Computed values

According to HSE06+D3, tetragonal EuIr2Si2 (space group I4/mmm) has a Debye temperature of 407 K. When it is measured, the Debye temperature is 270 K (single crystal, calorimetric, low-temperature specific heat).
According to HSEsol, Heusler LiPd2Ge has a Debye temperature of 298 K. In the lab, LiPd2Ge (Fm-3m) shows a Debye temperature of 244 K (from the heat capacity's T³ term, on a polycrystal).